formula & symmetry & case & expt. & method & volume [Å³/atom] \\
\hline
Co2PtNi & I4/mmm & - & - & GGA-PBEsol & 12 \\
Pb2CrO4 & I4/mmm & - & - & GGA-PBEsol & 13 \\
MgBeSn2P2As2 & P1 & - & - & GGA-PBEsol & 23 \\
CsBC & P-6m2 & - & - & DFT-LDA & 14 \\
Ga3AlP2Bi2 & P3m1 & - & - & WC & 26 \\
Sn3O4 & P21/c & -1% uniaxial strain along [001] & - & rVV10 & 17 \\
Li2BaS2 & I4/mmm & - & - & HSE06 hybrid DFT & 20 \\
MgZn2S2Se & P3m1 & - & - & r2SCAN meta-GGA & 22 \\
LaBrI2 & Cmcm & -1.5% (010) biaxial strain & - & HSE06+D3 & 37 \\
NbTiN2 & Pmc2_1 & - & - & GGA-PBEsol & 10 \\
Sc6Bi2PS3 & C2/m & - & - & GGA-PBEsol & 20 \\
ordered Cd0.75Zn0.25Se0.25Te0.75 & R3m & -0.75% (10-10) biaxial strain & - & optB88-vdW & 33 \\
MoPd3 & P6_3/mmc & - & - & HSE06 hybrid DFT & 15 \\
TaSb2N3 & P4/mmm & - & - & MACE-MPA-0 (machine-learned potential) & 15 \\
InGa3AsBi3 & Amm2 & +0.5% (001) biaxial strain & - & DFT-LDA & 30 \\
BaAu3Si & R3m & - & - & GGA-PBEsol & 23 \\
Cs3RbCu2P2 & Pm & - & - & DFT-LDA & 29 \\
RuIr3 & Cmmm & - & - & PET-OMAD-S (machine-learned potential) & 14 \\
V3B4 & Immm & +2% uniaxial strain parallel to [100] & unstrained V3B4 (Immm): volume 8.52 Å³/atom (diffraction) & PET-OMat-S (machine-learned potential) & 9 \\
platinum digermanide & Pnnm & - & volume 17.39 Å³/atom (diffraction) & HSE06 hybrid DFT & 18 \\
Ca2CdAs2 & Cmc2_1 & - & volume 25.44 Å³/atom (296 K, diffraction) & DFT-LDA & 24 \\
AlAsO4 & P3121 & +0.75% biaxial strain in the (0001) plane & unstrained AlAsO4 (P3121): volume 13.63 Å³/atom (293 K, diffraction) & PET-OMat-S (machine-learned potential) & 15 \\
ordered Si1.5Ge0.5N2O & P1 & - & - & MS1 & 12 \\
In2SnPb & F222 & - & - & HISS & 28 \\